* CoPt3Mn4 in C2/m, #12: PBEsol (remark: not the ground state) mean atomic volume 14 Å³ per atom
* RhAlCu2 in Pmm2, #25, biaxial ε∥ = -2%, (001) plane: HSE06 mean atomic volume 13 Å³ per atom
* BaPtPb3 in I4mm, #107: PET-OMat-S (machine-learned potential) mean atomic volume 31 Å³ per atom
* CeRh3B in Pm-3m, #221: PBEsol density ρ 10.47 g/cc, average distance from each atom to its closest neighbor 2.262 Å, lattice parameter along the a axis 4.178 Å, ⟨d⟩ from the Ce site to its 12 NNs 2.954 Å; vs expt.: a = 4.176 Å (diffraction)
* Ag9Cu in P4/m, #83, biaxial ε∥ = +3%, (100) plane: PBEsol mean atomic volume 16 Å³ per atom
* SmNiSi in I4_1md, #109: PBEsol magnetization M 1.9 μB per atom
* HfPt7 in Fm-3m, #225: r2SCAN mean atomic volume 16 Å³ per atom
* C4Cl4S3 in P-1, at 1 GPa: rVV10 mh* (harmonic average over directions) 3.211 mₑ